Simulation summary

At the r²SCAN level, tetragonal TlSnTe2 in I-42m, #121 shows a formation energy from the elements of -0.28 eV atom⁻¹.
At the r²SCAN level, hexagonal LiMn6Ge4Si2 in P6/mmm, #191 shows a V/N of 13.8 Å3/atom.
According to r²SCAN, orthorhombic CoNi3 in Pnma, #62 has a largest site-resolved magnetic moment of 2.00 μB, a saturation magnetic polarisation Js of 1.11 T, a magnitude of the spin polarization at the Fermi level of 71 % and an energetic preference for ferromagnetism over the lowest-lying alternative ordering of 74 meV per magnetic atom. Experimentally, Co0.25Ni0.75 (alloy, Fm-3m) has a saturation moment per atom of 0.89 μB. Experimentally, CoNi3 (alloy, Fm-3m) has an ordered moment of 1.9 μB (for Co, neutron diffuse scattering).
At the r²SCAN level, rhombohedral LiSr3SbO6 in R-3c, #167 shows an energy cost of O2 loss of 6.38 eV per molecule and a first-stage gravimetric O2 release capacity of 8.2 %.
At the r²SCAN level, β-cobalt aluminide shows a D_calc of 6.28 g/cm^3 and a DOS at the Fermi level of 0.20 per eV per atom. Experimentally, CoAl (Pm-3m) has a density of 6.14 g/cm³ (B2, from lattice parameters).
According to GGA-PBE, cubic CsKTe2 in Fm-3m, #225 has a V/N of 43.2 Å3/atom.
According to r²SCAN, hexagonal ThCo3Ni2 in P6/mmm, #191 has a largest site-resolved magnetic moment of 1.69 μB, a saturation magnetic polarisation Js of 0.00 T, a magnitude of the spin polarization at the Fermi level of 0.0 % and an energetic preference for ferromagnetism over the lowest-lying alternative ordering of -22 meV per magnetic atom.
At the PBEsol+DMFT at 600 K level, trigonal Tl2MnO4 in P-3m1, #164 (double counting: following, kelvin: 600) shows a magnetic-ion contribution to the states at the poorer edge of that gap of 48 %.